DFT results

1. rhombohedral CuYF6 [R-3m]: MS-PBEl largest atomic spin magnetic moment 0.000 μ_B
2. In5N4P [I-4m2]: r2SCAN average volume per atom 17.4 Å^3/atom
3. orthorhombic Sn2Pb2SeS3 [Cmmm], -0.5% [001] uniaxial strain: r2SCAN maximum first-shell bond length around selenium 3.020 Å, average lateral strain 0.161 %
4. orthorhombic CoTaSc2 [Imm2], +2% biaxial strain parallel to (010): PET-OMAD-S (machine-learned potential) total energy per atom referenced to zero strain 9.012 meV/atom, avg. in-plane stress (+ = tension) 3.973 GPa
5. Al4Se4BrClI2 [P1]: rev-vdW-DF2 (remark: doubtful: it relaxed to a cell whose proportions differ from the given one's by over 8%) electron band mass 0.40 m_e
6. monoclinic Zn3Ni2Nb2 [C2/m]: vdW-DF-cx density of electronic states g(E) within roughly 0.2 eV on either side of the Fermi level 0.657 states/eV per atom
7. monoclinic Mn2Ti7 [C2/m]: r2SCAN minimum first-shell distance around Ti 2.471 Å, maximum first-shell bond length around titanium 3.040 Å
8. monoclinic Co8Fe2Nb [C2/m], [010]–[100] shear strain: +5.4%: HSE06 magnetic moment 1.79 μB per atom
9. cubic Al2Pd [Fm-3m], -1.5% biaxial strain parallel to (110): r2SCAN-L density of electronic states g(E) within roughly 0.2 eV on either side of the Fermi level 0.388 states/eV per atom, average Fermi velocity 10.41 10⁵ m/s, total energy per atom referenced to zero strain 3.678 meV/atom, avg. in-plane stress (+ = tension) -2.425 GPa
10. monoclinic PtNi [P2/m], under uniaxial strain of +3% in the [001] direction, other dimensions fixed: MEAM (force field) total energy per atom referenced to zero strain 11.06 meV/atom, applied uniaxial stress (σ > 0 for tension) 8.659 GPa
11. chalcopyrite CdSnP2 [I-42d], -2% biaxial strain in the (100) plane: PET-OMat-S (machine-learned potential) average volume per atom 25.7 Å^3/atom
12. Y2CuGe6 [Amm2]: PBEsol average volume per atom 18.9 Å^3/atom
13. orthorhombic LuLaMgO4 [Aem2]: r2SCAN average volume per atom 12.8 Å^3/atom
14. GaAl4P4As [R3m], +1.2% shear strain between [0001] and [11-20]: r2SCAN ⟨d_NN⟩ 2.373 Å, minimum first-shell distance around Ga 2.369 Å, maximum first-shell bond length around gallium 2.384 Å
15. B2 RuV [Pm-3m], -1.2% [111] uniaxial strain: r2SCAN density of electronic states g(E) within roughly 0.2 eV on either side of the Fermi level 1.548 states/eV per atom, average Fermi velocity 3.200 10⁵ m/s, total energy per atom referenced to zero strain 1.709 meV/atom, applied uniaxial stress (σ > 0 for tension) -3.530 GPa
16. orthorhombic NiIr2Nb [Cmcm]: PBEsol average volume per atom 13.8 Å^3/atom
17. hexagonal N [P6_3/mmc], at 1.5 gigapascals: HSE06+D3 theoretical band gap E_g 8.70 eV; vs experiment: N2 (Pa-3): optical gap 8.5 eV (film, 6 K, VUV absorption)
18. tetragonal ScSmSi [I4/mmm]: PBEsol average volume per atom 23.5 Å^3/atom; vs experiment: volume 23.48 Å³/atom (diffraction)
19. orthorhombic Al3InAs3P [Amm2], [100]–[001] shear strain: +4.5%: HSE06 ⟨d_NN⟩ 2.447 Å, minimum first-shell distance around In 2.553 Å, maximum first-shell bond length around indium 2.583 Å
20. rhombohedral MoCs3O3Br3 [R3]: HSEsol theoretical band gap E_g 3.87 eV
21. cubic BaKP [F-43m]: HSE06 theoretical band gap E_g 1.79 eV
22. orthorhombic PdGe4 [Ccce]: r2SCAN average volume per atom 17.8 Å^3/atom
23. trigonal Zr3HfSi2C6 [P3m1]: PBEsol formation energy from the elements -0.06 eV per atom
24. monoclinic VTiN2 [C2/m], -0.75% [001] uniaxial strain: r2SCAN maximum first-shell bond length around titanium 2.128 Å, average lateral strain 0.186 %
25. tetragonal Ir8Mn [I4/mmm]: r2SCAN bulk modulus 330 GPa
26. monoclinic Ta2Se3 [P2_1/m], (100) biaxial strain, ε_∥ = +1.5%, ε_⊥ = 0: PBEsol density of electronic states g(E) within roughly 0.2 eV on either side of the Fermi level 0.420 states/eV per atom, total energy per atom referenced to zero strain 6.035 meV/atom, avg. in-plane stress (+ = tension) 3.135 GPa
27. monoclinic Zn4Cd3SSe6 [Cm], -0.75% [010] uniaxial strain: PBEsol harmonic mean of the directional hole effective masses 0.201 m_e, total energy per atom referenced to zero strain 0.321 meV/atom, applied uniaxial stress (σ > 0 for tension) -0.469 GPa
28. MnFePtNi5 [Amm2], +3% uniaxial strain along [100]: PET-OMat-S (machine-learned potential) total energy per atom referenced to zero strain 5.061 meV/atom, applied uniaxial stress (σ > 0 for tension) 4.678 GPa
29. cubic La6C2BiSb [Fm-3m]: AM05 density of electronic states g(E) within roughly 0.2 eV on either side of the Fermi level 0.744 states/eV per atom
30. tetragonal CdPb2NSb [P4/mmm]: r2SCAN average volume per atom 24.2 Å^3/atom
31. tetragonal MnZrSb [P4/nmm]: MACE-MPA-0 (machine-learned potential) (remark: doubtful: it relaxed to a cell whose proportions differ from the given one's by over 8%) formation energy from the elements -0.41 eV per atom
32. cubic NaRb2NF6 [Fm-3m]: SevenNet-0 (machine-learned potential) lowest zone-center optical phonon frequency (negative if imaginary) 87.33 cm^-1